When Ga4As3Bi in P-43m is calculated with LDA, the calculated energy band gap is 0.00 eV. We ran PBEsol on PdCu2Si in I4/mmm and found that its formation energy per atom is -0.27 eV per atom. We ran optB88-vdW on CaMgSb in I4/mmm (-2% uniaxial strain along [001]) and found that its density of states within about 0.2 eV of the Fermi energy is 0.229 states/eV per atom. We ran MACE-MPA-0 (machine-learned potential) on Mn2CoAl in F-43m (+0.75% biaxial strain in the (110) plane) and found that its E(ε) − E(0) is 1.150 meV atom⁻¹ and its half-trace of the in-plane stress tensor (compression negative) is 2.088 GPa. We ran HSE06 on K2NiPbO4 in P2/m (nonmagnetic calculation) and found that its calculated energy band gap is 0.54 eV. When Ti2Ir2Co2ZnGa in P-4m2 is calculated with PBEsol, the density of states within about 0.2 eV of the Fermi energy is 0.422 states/eV per atom, the near-E_F spin polarization is 72.13 %, the modulus of rigidity (Hill average) is 53.45 GPa, the E_VRH is 148.5 GPa, the elastic stiffness constant C11 is 349.0 GPa and the elastic stiffness constant C12 is 108.0 GPa. We ran PET-OMat-S (machine-learned potential) on Mn2Fe3Pt2Ni3 in P4/mmm (remark: not the ground state) and found that its atomic volume is 12.8 A^3/atom. When MgScGa6 in P4/mmm is calculated with PBEsol, the incompressibility is 70 GPa. We ran MS2 on MnAu2Sn in Fm-3m (uniaxial strain ∥ [111]: +1.5%) and found that its density of states within about 0.2 eV of the Fermi energy is 0.264 states/eV per atom, its mean Fermi speed is 9.063 10⁵ m/s, its near-E_F spin polarization is -31.20 %, its highest spin moment of any atom is 3.989 μB, its E(ε) − E(0) is 0.968 meV atom⁻¹ and its σ_uniaxial (tensile > 0) is 1.180 GPa. We ran PBEsol on ordered Zn0.375Cd0.625S in Pm and found that its average electron effective mass is 0.13 m_e. We ran MACE-MPA-0 (machine-learned potential) on NiAs-type NbS (uniaxial strain ∥ [11-20]: -1.5%) and found that its E(ε) − E(0) is 1.702 meV atom⁻¹ and its σ_uniaxial (tensile > 0) is -2.372 GPa. When HfNbCoGe2 in C2/m is calculated with LDA, the density of states within about 0.2 eV of the Fermi energy is 0.546 states/eV per atom. When CrB-type NbB (uniaxial strain ∥ [100]: -1%) is calculated with r2SCAN, the longest center-to-vertex distance in the Nb coordination polyhedron is 2.597 Å and the ⟨ε_⊥⟩ is 0.231 %. We ran r2SCAN on FeIr2 in C2/m (parallel magnetic moments) and found that its calculated energy band gap is 0.00 eV. We ran LDA on LaIrPdSb2 in P4/nmm (uniaxial strain ∥ [001]: -4.5%) and found that its density of states within about 0.2 eV of the Fermi energy is 0.456 states/eV per atom. When TaNb2VO10 in Cm (under 8 GPa) is calculated with PBEsol, the unit-cell parameter a is 7.400 Å, the lattice parameter b is 7.222 Å, the c-axis lattice parameter is 7.083 Å, the mass per unit volume is 5.848 g/cc and the mean nearest-neighbour distance is 1.848 Å. We ran HSE06 on Sc2LiAgTe4 in Ima2 and found that its calculated energy band gap is 1.06 eV. We ran PET-OMat-S (machine-learned potential) on Cu2CdGeTe4 in I-42m (+2% [001] uniaxial strain, lateral dimensions fixed) and found that its E(ε) − E(0) is 2.154 meV atom⁻¹ and its σ_uniaxial (tensile > 0) is 1.147 GPa. When NaHgF3 in R3c is calculated with LDA (remark: doubtful: it relaxed to a cell whose proportions differ from the given one's by over 8%; without LO-TO splitting), the highest-frequency Γ mode without LO–TO splitting is 442 cm⁻¹. When Li2BeSi in F-43m is calculated with PET-OMAD-S (machine-learned potential), the modulus of rigidity (Hill average) is 51.87 GPa, the E_VRH is 122.8 GPa, the elastic stiffness constant C11 is 115.7 GPa, the elastic stiffness constant C12 is 39.12 GPa, the elastic stiffness constant C44 is 63.59 GPa and the ν_VRH is 0.183. When HfZrSeS5 in Pm is calculated with LDA, the average electron effective mass is 0.64 m_e. When CdBH5 in C2/c (-0.5% biaxial strain in the (001) plane) is calculated with LDA, the hole effective mass (harmonic mean over directions) is 0.996 m_e. We ran PBEsol on NbSe in P4/nmm and found that its density of states within about 0.2 eV of the Fermi energy is 0.849 states/eV per atom. When YCo2Ge2 in I4/mmm is calculated with PBEsol, the atomic volume is 15.2 A^3/atom. We ran PBEsol on Mg3Pd4Ga2 in P-3m1 and found that its density of states within about 0.2 eV of the Fermi energy is 0.368 states/eV per atom. When WAl2OF5 in I4mm is calculated with r2SCAN, the atomic volume is 17.4 A^3/atom. We ran PBEsol on BaSb2O6 in P-31m and found that its atomic volume is 15.7 A^3/atom. When it is measured, the volume is 15.59 Å³/atom (294 K, diffraction). We ran r2SCAN+rVV10 on CTe2 in P63/mmc and found that its density of states within about 0.2 eV of the Fermi energy is 0.507 states/eV per atom and its relative energy E_rel (reference: Ibam structure) is 386.8 meV atom⁻¹. We ran PBEsol on rutile WO2 (-1% equibiaxial strain in (100)) and found that its density of states within about 0.2 eV of the Fermi energy is 0.276 states/eV per atom, its E(ε) − E(0) is 2.734 meV atom⁻¹ and its half-trace of the in-plane stress tensor (compression negative) is -3.878 GPa. When Sb4Te3 in R-3m (-1.5% equibiaxial strain in (0001)) is calculated with optPBE-vdW, the atomic volume is 33.5 A^3/atom. Experiment gives unstrained Sb4Te3 (R-3m) a volume of 31.50 Å³/atom (293 K, diffraction). When Ca4Mg4Si3Ge in I4mm (+0.5% equibiaxial strain in (001)) is calculated with r2SCAN, the atomic volume is 23.5 A^3/atom. We ran HSEsol on AgRhSi2 in P21/m and found that its density of states within about 0.2 eV of the Fermi energy is 0.194 states/eV per atom.